RhHgPb4 (I422, no. 97) (+0.75% uniaxial strain along [100]) was studied in PBEsol, where its density of states within about 0.2 eV of the Fermi energy equals 0.582 states/eV per atom.
Within PBE, HgHfNSb (P3m1, no. 156) is found to have an enthalpy of formation of 0.23 eV per atom.
Within PBEsol, ordered ZnSe0.5Te0.5 (R3m, no. 160) is found to have a V/N of 25.0 Å³ per atom.
ordered LiCl0.8Br0.2 (I4/mmm, no. 139) (at 12 GPa) was studied in HSE03, where its calculated band-gap energy equals 7.27 eV.
Within SevenNet-0 (machine-learned potential), Bi2TiAlO6 (Fm-3m, no. 225) is found to have an enthalpy of formation of -2.01 eV per atom.
ordered In0.375Ga0.25Al0.375P (Cm, no. 8) (+1.5% biaxial strain in the (001) plane, other dimensions held) was studied in r2SCAN, where its reciprocal of the direction-averaged inverse hole effective mass equals 0.265 mₑ, its strain energy equals 5.759 meV per atom and its mean biaxial stress (tension positive) equals 2.748 GPa.
HfSeTe (P63mc) was studied in MACE-MPA-0 (machine-learned potential) (remark: doubtful: it includes the strain energy of another functional's geometry), where its enthalpy of formation equals -0.96 eV per atom.
δ-AuSn was studied in PBEsol, where its density equals 11.63 g/cm^3, its mean nearest-neighbour (NN) spacing equals 2.815 Å, its lattice constant a equals 4.336 Å and its ⟨d_NN⟩ (Au site, 8-fold coordination) equals 2.838 Å. In experiments on it, the density is 11.6 g/cm³ (NiAs type) and a = 4.32, c = 5.53 Å (NiAs type).
ordered Ge0.5Si2.5N4 (I-4, no. 82) (+3% biaxial strain in the (110) plane) was studied in PBEsol+D3(BJ), where its calculated E_g^dir equals 3.026 eV.
ZrMo3N4 (P-3m1) was studied in PBEsol, where its density of states within about 0.2 eV of the Fermi energy equals 0.381 states/eV per atom, its VRH shear modulus G equals 219.4 GPa, its Hill Young's modulus E_H equals 541.5 GPa, its single-crystal elastic constant C11 equals 550.5 GPa, its single-crystal elastic constant C12 equals 195.2 GPa and its single-crystal elastic constant C13 equals 210.0 GPa.
Cs2SnGeI6 (P4/m) was studied in WC, where its enthalpy of formation equals -1.23 eV per atom.
Within PBE, ordered Si0.5Ge0.5 (Imm2, no. 44) (+1% biaxial strain in the (001) plane) is found to have a V/N of 22.4 Å³ per atom.
ordered PbSe0.25S0.25Te0.5 (P4/mmm, no. 123) was studied in PET-OMAD-S (machine-learned potential) (remark: without LO-TO splitting), where its highest-frequency Γ mode without LO–TO splitting equals 100 cm-1.
Within PBE, MgZnSe2 (P3m1) (+0.8% biaxial strain in the (0001) plane) is found to have a V/N of 25.5 Å³ per atom.
Within r2SCAN, ordered Sr0.5Ca0.5Co2O4 (Imm2, no. 44) is found to have a magnetic moment of 0.00 Bohr magnetons per atom.
niobium monoarsenide (P6_3/mmc, no. 194) was studied in PBEsol, where its V/N equals 17.3 Å³ per atom. In the lab, NbAs (I41md) shows a volume of 17.39 Å³/atom (diffraction).